First-principles data

At the PBEsol level, hexagonal Mg$_3$N$_2$ [P6$_3$/mmc] (+3% biaxial strain in (0001), no Poisson relaxation) shows an energy relative to the unstrained cell of 19.44 meV/atom and a mean in-plane stress, positive in tension of 7.785 GPa. According to r2SCAN, tetragonal Tl$_2$ZnCl$_2$ [I4/mmm] has an energy of formation of -0.6 eV per atom. At the PBEsol level, orthorhombic Hg$_2$Cd$_2$SSe$_2$Te [Amm2] (remark: without LO-TO splitting) shows a top optical phonon of 252 cm⁻¹. According to HSE06, rhombohedral Ag$_3$NiMg$_2$ [R$\bar{3}$m] has a theoretical band gap of 0.0 eV. According to PBEsol, cubic In$_3$AlN$_4$ [P$\bar{4}$3m] has an energy of formation of -0.3 eV per atom. At the r2SCAN level, Mg4Ag3PtSb4 [P-43m] shows an energy of formation of -0.4 eV per atom. According to sX-LDA, α-O (1.5 GPa) has a volume of 13 Å³ per atom. At the HSE06 level, orthorhombic Mg$_3$S$_2$Se [Immm] shows a theoretical smallest direct gap of 3.227 eV. Experiment gives Li2Ca (Fd-3m) a volume of 28.94 Å³/atom (diffraction). According to HSE12s, cubic Li$_2$Ca [Fd$\bar{3}$m] has a volume of 29 Å³ per atom. Experiment gives SrTe (Fm-3m) a smallest direct gap of 3.6 eV (optical spectroscopy). At the r2SCANh level, hexagonal SrTe [P6$_3$/mmc] shows a theoretical smallest direct gap of 3.041 eV. According to HSEsol, trigonal ZnMg$_5$S$_2$Te$_4$ [P3m1] has a theoretical smallest direct gap of 2.448 eV. According to HSE06, B2 CoSi (-2.25% biaxial strain in (001), no Poisson relaxation) has a net moment of 0.5 μB per atom. According to r2SCAN, Rb2NaInI4 [P2/m] (remark: without LO-TO splitting) has a top optical phonon of 112 cm⁻¹. According to r2SCAN, SrAg2Ge2 [I4/mmm] has a resistivity at 300 K of 13 μΩ cm. According to r2SCAN+rVV10, zinc blende HgSe (-1.5% [111] uniaxial strain, lateral dimensions fixed) has an energy relative to the unstrained cell of 1.669 meV/atom and a uniaxial stress, positive in tension of -1.191 GPa. According to r2SCAN, VMn2Cd [Cmmm] (remark: doubtful) has a density of 7.084 g/cm³, a mean distance to the nearest neighbour of 2.695 Å and a mean distance from Cd to its 14 nearest neighbours of 3.004 Å. At the BEEF-vdW level, monoclinic ZrCaK$_2$S$_4$ [P2/m] shows a lowest optical phonon at the zone centre (negative if imaginary) of 36.28 cm⁻¹. At the HSE06 level, Ba2CaSeO6 [Fm-3m] shows a theoretical band gap of 4.5 eV. According to HSEsol, orthorhombic BiCoTe [Pmn2$_1$] has a volume of 21 Å³ per atom. According to rVV10, monoclinic Bi$_3$SbSe$_6$ [Pm] has a bulk modulus of 37 GPa. At the HSE06 level, monoclinic PbSnSeTe [C2] shows a theoretical band gap of 0.2 eV. According to r2SCAN, hexagonal BaHSCl [P6$_3$mc] has a density of 3.240 g/cm³, a mean distance to the nearest neighbour of 2.241 Å, a lattice constant a of 5.222 Å, a lattice constant c of 8.933 Å and a mean distance from the Cl site to its 13 nearest neighbours of 3.457 Å. According to r2SCAN, tetragonal Al$_2$PtRu [P4/mmm] has a theoretical band gap of 0.0 eV. At the r2SCAN level, orthorhombic NaKCs$_2$OI$_2$ [Immm] shows a volume of 38 Å³ per atom.